CuPt [P4/mmm] / r2SCAN / a: 2.742 angstrom / unit cell dimension c: 10.73 angstrom / ρ: 15.96 g/cm^3 / average nearest-neighbour interatomic distance: 2.573 angstrom / shortest Pt nearest-neighbour distance: 2.629 angstrom / largest Pt–ligand distance in the first coordination shell: 2.818 angstrom; vs experiment: CuPt (rhombohedral mineral, R-3m): density = 15.63 g/cm³ (calculated from X-ray cell)
AuCu₂AsSe₃S [Cm] / PBE / a: 8.154 angstrom / lattice constant b: 8.003 angstrom / unit cell dimension c: 5.573 angstrom / ρ: 6.100 g/cm^3 / average nearest-neighbour interatomic distance: 2.373 angstrom / β angle of the conventional unit cell: 90.54 deg
TiNbSi₄ [F222], uniaxially strained by +1.5% along [001] / PBEsol / a: 4.766 angstrom / lattice constant b: 8.241 angstrom / unit cell dimension c: 8.696 angstrom / ρ: 4.923 g/cm^3 / average nearest-neighbour interatomic distance: 2.558 angstrom / shortest Nb nearest-neighbour distance: 2.597 angstrom
ordered Cd₀.₅Zn₀.₅O [P3m1], biaxial ε∥ = -0.5%, (0001) plane / PBEsol / a: 3.368 angstrom / unit cell dimension c: 16.95 angstrom / ρ: 6.273 g/cm^3 / average nearest-neighbour interatomic distance: 2.046 angstrom / shortest Cd nearest-neighbour distance: 2.159 angstrom / largest Cd–ligand distance in the first coordination shell: 2.201 angstrom
CaPd₂Ge₂ [I4/mmm] / PBEsol / a: 4.276 angstrom / unit cell dimension c: 10.07 angstrom / ρ: 7.178 g/cm^3 / average nearest-neighbour interatomic distance: 2.644 angstrom; vs experiment: a = 4.322, c = 9.967 Å (ThCr2Si2-type tetragonal, 300 K, powder XRD)
TbFeNi₂Sn₂ [Amm2] / PBE / a: 4.196 angstrom / lattice constant b: 16.37 angstrom / unit cell dimension c: 9.337 angstrom
MgLa₂ZrO₆ [P2₁/c], uniaxially strained by +1.5% along [100] / PBEsol / a: 5.720 angstrom / lattice constant b: 5.733 angstrom / unit cell dimension c: 9.813 angstrom / ρ: 6.194 g/cm^3 / average nearest-neighbour interatomic distance: 2.148 angstrom / shortest Zr nearest-neighbour distance: 2.086 angstrom
InAlTe₃ [P6₃/mmc], at 6 GPa / PBE / a: 4.422 angstrom / unit cell dimension c: 17.06 angstrom / ρ: 6.030 g/cm^3 / average nearest-neighbour interatomic distance: 2.712 angstrom / shortest Al nearest-neighbour distance: 2.553 angstrom / largest Al–ligand distance in the first coordination shell: 2.739 angstrom